formula	space group	system	functional	remark	result	lab value
InAl₇P₂As₆	R3m, no. 160	-	r²SCAN	-	calculated widest gap near the Fermi level 1.709 eV; calculated gap between filled and empty levels 1.709 eV	-
post-perovskite MgGeO₃	Cmcm, no. 63	-	evGW0@r²SCAN	-	calculated widest gap near the Fermi level 5.588 eV; calculated gap between filled and empty levels 5.588 eV	MgGeO3 (Pbca): optical gap = 5.68 eV (polycrystal, 295 K, diffuse reflectance)
In₆AlSb₇	Imm2, no. 44	-	HSE06	-	calculated widest gap near the Fermi level 0.512 eV; calculated gap between filled and empty levels 0.512 eV	-
N₂H₃I₃	P2₁/m, no. 11	-	HSE06+D3(BJ)	-	calculated widest gap near the Fermi level 1.440 eV; calculated gap between filled and empty levels 1.440 eV	-
6H-ZnS	P63mc	Pd substituting for Zn (site 3 of 3), 1 in 18	DD-RSH-CAM	doubtful: the moment doesn't fit the electron count, so bands are partly filled on this k-mesh	calculated widest gap near the Fermi level 1.380 eV; calculated gap between filled and empty levels 0.000 eV; net spin moment of the cell 1 μB; largest spin moment on one atom 0.669 μB	undoped ZnS (6H, P63mc): band gap = 3.84 eV
In₂GaSe₂S	P3m1, no. 156	neutral S on the Ga site (site 1 of 2), supercell size: 36 atoms	HSE06+D3(BJ)	doubtful: the moment doesn't fit the electron count, so bands are partly filled on this k-mesh	calculated widest gap near the Fermi level 0.959 eV; calculated gap between filled and empty levels 0.000 eV; net spin moment of the cell 0.500 μB; largest spin moment on one atom 0.199 μB	-
ScGaAl₂N₄	Cmmm, no. 65	neutral Al on the Ga site, supercell size: 32 atoms	DD-RSH-CAM	-	calculated widest gap near the Fermi level 3.832 eV; calculated gap between filled and empty levels 3.832 eV	-
InGa₂As₃	P4̄m2, no. 115	Si incorporated on the Ga sublattice (site 2 of 3), 1-in-8 replacement	r²SCAN+D4	-	calculated widest gap near the Fermi level 0.470 eV; calculated gap between filled and empty levels 0.000 eV	-